DFT results

* tetragonal Ca2Au3InAl4 in P-4m2, #115, neutral vacancy on the Au sublattice (4-fold site), 30-atom cell, from the pure elements: rMS-RPBEl (remark: doubtful: it includes the strain energy of another functional's geometry) defect formation enthalpy ΔHf 2.0 eV
* rhombohedral BaZrP2 in R-3m, #166, neutral Li interstitial, 28-atom cell: DFT-LDA (remark: doubtful: the average over energy may be far from the value at the Fermi level itself, and can even change the other way) near-Fermi-level density of states (DOS, window half-width ≈ 0.4 eV) 0.225 states/eV per atom
* rhombohedral Mg2Pb3S4Se in R-3m, #166: PET-MAD-S 1.6 (machine-learned potential) atomic volume 23 Å^3/atom
* orthorhombic WNiSi (001) surface in Pnma, #62, 13.9 Å film: r²SCAN+rVV10 (remark: doubtful: it includes the strain energy of another functional's geometry) surface energy γ 3.1 J/m²
* orthorhombic TiTaAl4 in Cmcm, #63, neutral H interstitial, 36-atom cell: r²SCAN+SOC near-Fermi-level density of states (DOS, window half-width ≈ 0.4 eV) 0.416 states/eV per atom
* trigonal TiMn2O6 in P-31m, #162, neutral vacancy on the O sublattice, 27-atom cell, from the pure elements: DFT (PBEsol) (remark: not the ground state) defect formation enthalpy ΔHf 3.6 eV
* Sr3AuSn3 in P-1, neutral Sn vacancy (next to 2 Sn), 28-atom cell, from the pure elements: PET-OMAD-S (machine-learned potential) defect formation enthalpy ΔHf 1.7 eV
* monoclinic BaHf2O5 in C2/m, #12, As at the O position (site 3 of 8), 1 in 30: HSE06 hybrid DFT theoretical largest energy gap near the Fermi level 1.992 eV, theoretical energy separation between the highest filled and lowest empty states 1.992 eV, total spin moment ms of the cell 1 μB, maximum spin magnetic moment on a single atom 0.424 μB
* 4H hexagonal silver (10-11) surface, 4.2 Å film: HSE06 hybrid DFT theoretical band gap Eg 0.0 eV [measured: bulk Ag (Fm-3m): band gap = 0 eV (a metal, no gap)]
* NaLiNb2Se4 in P-3m1: r2SCAN meta-GGA hole conductivity effective mass (directional harmonic mean) 0.668 m_0
* Nb4Au in C2/m: r2SCAN meta-GGA near-Fermi-level density of states (DOS, window half-width ≈ 0.2 eV) 0.872 states/eV per atom
* SnGeS3 in P21/c, sheet, 1 layer: DFT-LDA cleaving energy 0.3 J/m²
* orthorhombic Ta5W in Cmmm, #65: HISS near-Fermi-level density of states (DOS, window half-width ≈ 0.2 eV) 0.826 states/eV per atom
* GaSF, Cd at the Ga position in a sheet, 1 in 12: HSE06 hybrid DFT CBM depth below vacuum 8.5 eV
* monoclinic RuOsTe4 in P2/m, #10: r2SCAN meta-GGA ΔHf -0.3 eV/atom
* orthorhombic barium trisulfide (100) surface in Aea2, #41, 13.7 Å film: HISS ionization potential 5.3 eV
* Na4AgCl5 in R-3m, (11-20) surface, 4.0 Å film: HSE12 CBM depth below vacuum 2.0 eV
* Ti8GaC4 in C2/m, Ta substituting for Ti (site 2 of 2), 1 in 16: r²SCAN+rVV10 substitution energy E_sub 0.2 eV
* hexagonal MnFe6Ge6 (10-11) surface in P6/mmm, #191, 3.8 Å film: DFT (PBEsol) near-Fermi-level density of states (DOS, window half-width ≈ 0.2 eV) 0.708 states/eV per atom, spin polarization near EF -26.18 %, maximum spin magnetic moment on a single atom 3.647 μB
* CrIr5 in Cmmm: DFT (PBEsol) total magnetic moment per atom 0.1 μ_B/atom
* trigonal Au5In2Sb2 (10-10) surface in P-3m1, #164, 14.2 Å film: r2SCAN meta-GGA work function 4.4 eV
* Na2Te3Mo3O16 in C2, neutral O vacancy (site 3 of 8), 24-atom cell: TASK theoretical energy separation between the highest filled and lowest empty states 1.099 eV
* monoclinic tantalum tetrachloride in C2/m, #12, Nb at the Ta position, 1 in 12: PET-OMat-S+D3(BJ) (machine-learned potential) substitution energy E_sub 0.3 eV
* monoclinic TaWS3Se in Cm, #8, sheet, 3 layers: r²SCAN+SOC near-Fermi-level density of states (DOS, window half-width ≈ 0.2 eV) 0.433 states/eV per atom